Computed values

crystal, space group, system, method, remark, result, observed
MgTi₄InC₂, P6̄m2, "neutral In antisite on the Mg site (In_Mg), 32-atom cell, from the pure elements", PET-OMAD-S (machine-learned potential), -, E_f -1.14 eV, -
Sc₈Si₃Te₄Se, R3̄m, "neutral Si self-interstitial (Siᵢ), 32-atom cell, from the pure elements", BEEF-vdW, doubtful: it includes the strain energy of another functional's geometry, E_f 2.57 eV, -
In₅AlP₄Sb₂, Pmm2, "neutral Sb antisite on the In site (Sb_In) (next to 2 P and 2 Sb), 24-atom cell", r²SCAN+D3(BJ), -, total spin moment ms of the cell 0.000 Bohr magnetons; highest spin magnetic moment among all atomic sites 0.000 Bohr magnetons, -
Ta4NiP, P4/mcc, "(101) surface, 3.8 Å film", r²SCAN+rVV10, -, density of states N(E) averaged over approximately EF ± 0.2 eV 0.827 states/eV per atom, -
BeAg2I4, I-42m, -, SCAN+rVV10, -, hole conductivity effective mass (directional harmonic mean) 0.648 m₀, -
Nb2FeGa3, P63/mmc, "(10-10) surface, 4.4 Å film", PBEsol+DMFT, -, calculated Eg 0.00 eV, -
ZnCdSn₂As₄, I4̄, -, PBEsol, -, calculated density 5.620 g cm⁻³; average nearest-neighbour interatomic distance 2.521 Å; a-axis length 5.959 Å; c-axis lattice parameter 11.89 Å; average bond length from Cd to its 4 closest atoms 2.612 Å; average bond length from Zn to its 4 closest atoms 2.462 Å, -
Al₈PAs₅Sb₂, Cm, "neutral missing Al atom (v_Al) (site 4 of 8), 32-atom cell, from the pure elements", r²SCAN, doubtful, E_f 3.54 eV, -
ZrSiO4, I41/amd, -, HSE06, -, shear modulus (VRH average) 107.9 GPa; Hill-averaged Young's modulus 279.7 GPa; elastic stiffness coefficient c11 420.2 GPa; elastic stiffness coefficient c12 66.32 GPa; elastic stiffness coefficient c13 155.9 GPa; elastic stiffness coefficient c33 492.2 GPa, "shear modulus = 109 GPa (zircon, single crystal, 298 K, isotropic average, nonmetamict), Young's modulus = 226 GPa (zircon, ceramic, 293 K, sintered thin rods), C11 = 424.3 GPa (zircon, single crystal, 298 K, nonmetamict), C12 = 70.3 GPa (ultrasonic pulse superposition and phase comparison), C13 = 154.2 GPa (zircon, single crystal, 298 K), C33 = 500.4 GPa (zircon, 293 K, resonant ultrasound spectroscopy)"
Mg₂Sn₂P₃As, C2, "Ag on the Mg site (Ag_Mg), 1 in 12", r²SCAN, -, substitution energy 2.41 eV, -
vacancy-ordered double perovskite Rb₂PdBr₆(1 1 0) surface, Fm3̄m, 3.6 Å film, PBEsol, -, CBM depth below vacuum 5.14 eV, -
Zr₂Ag, I4/mmm, "Pb on the Ag site (Pb_Ag), 1 in 9", MACE-MPA-0 (machine-learned potential), doubtful: it relaxed to a cell whose proportions differ from the given one's by over 8%, substitution energy -0.06 eV, -
TiSi₂, C2/c, "Be on the Si site (Be_Si) (12-fold site), 1 in 20", HSE06, doubtful: it includes the strain energy of another functional's geometry, substitution energy -0.12 eV, -
C15 ScAl₂, Fd3̄m, "Cd on the Al site (Cd_Al), 1 in 16", r²SCAN, -, substitution energy 0.76 eV, -
Zr₄AuAg, P4/mmm, -, PBEsol, -, E_form -0.28 eV per atom, -
Pt2NiCu3, I41/amd, "(001) surface, 11.0 Å film", HSE06, doubtful: it includes the strain energy of another functional's geometry, surface energy 1.76 J m⁻², -
Ag₄Cu₄PO₅, C2, far pair, r²SCAN, -, shortest P–P distance 4.887 Å, -
PuCu₂Si₂(1 0 0) surface, I4/mmm, 3.9 Å film, PBEsol, not the ground state, vacuum work function 4.08 eV, -
Mg₂Ga(101̄1) surface, P6₃/mmc, 10.6 Å film, PBEsol+D3(BJ), doubtful: it includes the strain energy of another functional's geometry, surface energy 1.00 J m⁻², -
GeS₂, Fdd2, "Ir on the Ge site (Ir_Ge) (site 1 of 2), 16.7% Ir", PBEsol, -, total spin moment ms of the cell 1 Bohr magnetons; highest spin magnetic moment among all atomic sites 0.349 Bohr magnetons, -
Ca₆NiAs₂(101̄0) surface, P6̄2m, 13.6 Å film, PBEsol, -, surface energy 0.52 J m⁻², -
Sc₇P₃, P6₃mc, "Nb on the Sc site (Nb_Sc) (site 1 of 3), 1 in 28", r²SCAN, -, density of states N(E) averaged over approximately EF ± 0.4 eV 0.799 states/eV per atom, -
ScAs, P6₃/mmc, "neutral As self-interstitial (Asᵢ), 32-atom cell", AM05, -, density of states N(E) averaged over approximately EF ± 0.4 eV 0.242 states/eV per atom, -
YHBrI, P6₃mc, -, r²SCAN+D3(BJ), -, hole conductivity effective mass (directional harmonic mean) 0.930 m₀, -